Calculated properties

WC run on Ni₃In₄ (space group C2/m, no. 12) (remark: doubtful: it includes the strain energy of another functional's geometry) finished: formation energy = -0.06 eV/atom
PBEsol run on Nb₅Ir₄Rh (space group P4/mmm, no. 123), (101) facet, slab thickness = 5.6 Å finished: work function = 4.41 eV
HSE06 run on CsCuBr3 (space group C2221), Ag substituting for Cu, 1 in 8 finished: calculated widest gap near the Fermi level = 3.280 eV, calculated gap between filled and empty levels = 0.668 eV [expt.: undoped CsCuBr3 (orthorhombic, face-sharing octahedral dimers, C2221): band gap 1.8 eV (powder, 300 K, diffuse reflectance UV-Vis)]
HSE06 run on Zr₂Sn, thin film exposing the (100) face, around 8 angstroms thick, outermost tin swapped out for aluminum finished: density of states within about 0.2 eV of the Fermi level = 0.996 states/eV per atom
HSE06+D3(BJ) run on Hf₃TaS₂Se₆ (space group P2/m, no. 10), isolated sheet, 2L finished: work function = 5.00 eV
PBEsol run on La3GaB (space group C2/m) finished: formation energy = -0.15 eV/atom
BLYP run on La₂Pd₄InGe₃ (space group P4̄m2, no. 115) finished: density of states within about 0.4 eV of the Fermi level = 0.601 states/eV per atom
PBEsol run on half-Heusler TiPtGe (space group F-43m), Mg substituting for Pt, 1 in 8 finished: net spin moment of the cell = 2 μB, largest spin moment on one atom = 0.370 μB
HSE03 run on Ti₅Si₃ (space group I4/mcm, no. 140), neutral boron interstitial, 32-atom supercell finished: density of states within about 0.4 eV of the Fermi level = 0.768 states/eV per atom
TASK run on Ca2CdI6 (space group C2/m), sheet, 2 layers finished: ionization potential = 7.12 eV
HSE12s run on Y₇ScSi₈ (space group Pmm2, no. 25), dopant pair: middle (remark: doubtful: it includes the strain energy of another functional's geometry) finished: interaction energy of the pair (negative for attraction) = -0.044 eV
PBEsol run on hexagonal Laves phase SmOs₂, (101̄0) facet, slab thickness = 13.7 Å finished: magnetic moment = 1.81 μB/atom
r²SCAN run on Ti₃Se₄ (space group C2/m, no. 12), (010) facet, slab thickness = 8.7 Å finished: work function = 4.46 eV
HSE06+D3(BJ) run on InGeTe3 (space group P-31m), sheet, 2 layers (remark: doubtful) finished: hole mass (harmonic mean over directions) = 0.256 m_e
HSE06 run on Mg₃Y₃CuZnGa (space group P3, no. 143), neutral native gallium interstitial, 27-atom supercell finished: density of states within about 0.4 eV of the Fermi level = 0.455 states/eV per atom
PBEsol run on Hf₂VC₃ (space group P3̄m1, no. 164), germanium atom occupying a carbon lattice site (next to 3 Hf and 3 V), 1 in every 12 substituted finished: substitution energy = 1.97 eV
r²SCAN run on CaMgIn (space group P4/nmm, no. 129), (100) facet, slab thickness = 4.4 Å finished: surface energy = 0.76 J/m2
r2SCAN+D4 run on BaSrTe₂ (space group R3m, no. 160), (112̄0) facet, slab thickness = 9.4 Å finished: electron affinity = 2.17 eV
HISS run on Cr2Pd4AgAu (space group I4/mmm) finished: volume = 15.9 Å³/atom
r²SCAN run on Ta₆Cr₅Mn (space group Immm, no. 71), (001) facet, slab thickness = 13.0 Å finished: work function = 4.75 eV
HSE06 run on Pb₄S₃Se (space group Pmm2, no. 25) finished: calculated widest gap near the Fermi level = 0.908 eV, calculated gap between filled and empty levels = 0.908 eV
LDA run on ZrMn₆Sn₆ (space group P6/mmm, no. 191) finished: density of states within about 0.4 eV of the Fermi level = 0.634 states/eV per atom, spin polarisation near the Fermi level = 1.64 %, largest spin moment on one atom = 2.141 μB [expt.: ordered moment 2.11 μB (powder, for Mn, 2 K, neutron diffraction)]
r²SCAN run on Cu₂In (space group Cmcm, no. 63) finished: lattice constant a = 8.838 Å, lattice constant b = 4.739 Å, lattice constant c = 4.294 Å, density = 8.935 g/cm³, mean distance to the nearest neighbour = 2.578 Å, shortest distance between two atoms = 2.517 Å
HSE06 run on K₂SrCd₂O₄ (space group C2/m, no. 12), rubidium atom occupying a potassium lattice site, 1 in every 6 substituted (remark: doubtful: it includes the strain energy of another functional's geometry) finished: substitution energy = 0.19 eV
r²SCAN run on Ti₄Co₇Ge₆ (space group Im3̄m, no. 229), neutral hydrogen interstitial, 34-atom cell, chemical potentials of the pure elements finished: formation energy = 0.40 eV
PBEsol run on Ca₃PBr₃ (space group Pm3̄m, no. 221) finished: volume = 27.9 Å³/atom
PBEsol run on Pd3In (space group Pm-3m), V substituting for In, 1 in 8 finished: lattice constant a = 3.951 Å, mean distance from the doped site to its 12 nearest neighbours = 2.724 Å, change in volume per atom = -1.391 %
PBEsol run on SrMgZn₂F₈ (space group Cmmm, no. 65), (010) facet, slab thickness = 7.0 Å finished: ionization potential = 7.92 eV
MVS run on ZnInGa (space group C2/m, no. 12), (001) facet, slab thickness = 6.0 Å (remark: doubtful: the run may have ended in a false, metastable or unconverged electronic or spin state) finished: density of states within about 0.2 eV of the Fermi level = 0.389 states/eV per atom
DD-r2SCANH run on K₂BC₃N₃ (space group Fdd2, no. 43), sulfur atom occupying a nitrogen lattice site (4-fold site), 1 in every 12 substituted finished: calculated widest gap near the Fermi level = 4.217 eV, calculated gap between filled and empty levels = 4.217 eV, net spin moment of the cell = 1 μB, largest spin moment on one atom = 0.419 μB
r2SCAN+SOC run on Sn₂S₃Te, phosphorus atom occupying a sulfur lattice site (site 2 of 3) in a sheet, 1 in every 18 substituted (remark: doubtful) finished: work function = 5.35 eV
PET-OMat-S (machine-learned potential) run on Cr₂GaC (space group R3m, no. 160) (remark: without LO-TO splitting) finished: highest zone-center phonon = 673 cm-1